Simulation summary

* monoclinic ZnCdGaNO₂ (P2₁): SevenNet-l3i5 (machine-learned potential) transverse speed of sound in a polycrystal 2.717 km/s, elastic Debye temperature 381.7 K
* Ga2PAs (R-3m), (11-20) surface, 9.8 Å film: HSE calculated band gap 1.32 eV; vs measured: bulk Ga2PAs (alloy, F-43m): band gap 2.0 eV (300 K)